DFT results

| formula | space group | case | method | remark | result | expt. |
|---|---|---|---|---|---|---|
| Cr$_{7}$Mo | I4/mmm | +2% (001) biaxial strain, out-of-plane dimension fixed | HSE | - | density of states N(E) averaged over approximately E$_{F}$ ± 0.2 eV 0.356 states/eV per atom; strain energy 20.09 meV/atom; mean in-plane stress σ$_{∥}$ (positive = tensile) 13.06 GPa | - |
| Y2TeSe | R3m | +1.5% uniaxial strain along [11-20], other dimensions held | GGA-PBEsol | doubtful | average Fermi velocity 2.906 10⁵ m/s | - |
| Al$_{2}$As$_{3}$B | I-4m2 | - | r²SCANh | - | computed lowest direct band-gap energy E$_{dir}$ 1.675 eV | - |
| ordered Sr$_{0.5}$Ca$_{0.5}$Br | R-3m | +3% axial strain in the [1-100] direction | WC | - | density of states N(E) averaged over approximately E$_{F}$ ± 0.2 eV 0.616 states/eV per atom; average Fermi velocity 3.335 10⁵ m/s | - |
| Be$_{4}$CsP$_{3}$ | P4/mmm | - | r²SCAN | - | a 3.679 Å; lattice parameter c 10.11 Å; crystal density 3.179 g/cc; mean NN distance 2.363 Å; distance from beryllium to the closest atom in its first coordination shell 2.162 Å; first-shell Be bond distance (max.) 2.801 Å | - |
| Br$_{2}$Cl$_{4}$Fr$_{2}$LiSc | I4/mmm | - | PET-MAD-S 1.6 (machine-learned potential) | - | cell volume per atom 29 Å³/atom | - |
| CrPt5 | P4/mmm | - | MS-B86bl | - | magnetic moment 0.4 μB per atom | - |
| Mg2HgZnS4 | P3m1 | at 4 GPa | r²SCAN | - | computed lowest direct band-gap energy E$_{dir}$ 1.709 eV | - |
| V$_{3}$W$_{5}$ | P4/mmm | with the lattice vectors of Ta$_{3}$W$_{5}$ | SCAN+rVV10 | - | density of states N(E) averaged over approximately E$_{F}$ ± 0.2 eV 0.583 states/eV per atom | - |
| SiGe | P3m1 | at 1.5 GPa | GFN1-xTB (tight binding) | without LO-TO splitting | top zone-centre optical mode 345 cm-1 | Si0.5Ge0.5 (diamond-type random alloy, Fd-3m): highest zone-centre phonon = 490 cm⁻¹ (film, 300 K, Raman scattering) |
| AgAu$_{2}$Ru | I-4m2 | - | DFT-LDA | - | enthalpy of formation 0.4 eV per atom | - |
| RbCsMgBrCl3 | I4mm | - | GGA-PBEsol | - | computed E$_{gap}$ 4.6 eV | - |